First-principles data

PbCdI4 (R-3m) by PBE+rVV10L -> hole effective mass (harmonic mean over directions) 1.121 mₑ
Ni2AsI, sheet by rSCAN (remark: doubtful) -> work function φ 5.4 eV
tungsten manganese aluminum oxide (W2MnAlO8) (Pc) by DFT (r2SCAN) -> calculated lowest unoccupied minus highest occupied band energy on the Brillouin-zone sampling grid (can exceed the band gap, 0 if smaller than 0.1 eV) 0.50 eV
barium mercury oxide (BaHgO2) (R-3m), +1.6% axial strain in the [1-100] direction by DFT-PBE -> average transverse strain -0.415 %
BiSbSeTe2, sheet by DFT-PBEsol -> calculated E_g 0.8 eV
Pt3SeS5, sheet by DFT-PBE -> calculated lowest direct bandgap 1.855 eV
AgCu5Cl6 (P3m1), -1.5% uniaxial strain along [11-20] by DFT (LDA) -> a-axis lattice constant 3.684 Å, lattice parameter c 19.11 Å, crystallographic density D_x 4.776 g/cc, average nearest-neighbor distance 2.250 Å, smallest first-neighbour distance of chlorine 2.216 Å, maximum distance from Cl to its first-shell neighbors 2.433 Å
magnesium chromium vanadium oxide (MgCrVO5) (C2/c) by DFT (r2SCAN) -> net spin moment 0.4 μ_B/atom
SnGe4 (I-4m2), +2.25% shear strain between [100] and [001] by DFT-PBE -> average nearest-neighbor distance 2.553 Å, smallest first-neighbour distance of germanium 2.514 Å, maximum distance from Ge to its first-shell neighbors 2.664 Å
ordered Sc0.5In0.5N (Cm), [100] axis strained by -3.6%, remaining dimensions unchanged by PET-OMAD-S (machine-learned potential) -> E_strain 16.36 meV/atom, σ_uniaxial (tensile > 0) -13.16 GPa
KLuS2 (R-3m) by WC -> electron effective mass m* 0.50 mₑ
strontium titanium nitride (SrTiN2) (P4/nmm) by DFT-PBE -> a-axis lattice constant 3.898 Å, lattice parameter c 7.758 Å, crystallographic density D_x 4.606 g/cc, average nearest-neighbor distance 2.090 Å; vs experiment: a = 3.88, c = 7.699 Å (powder X-ray diffraction)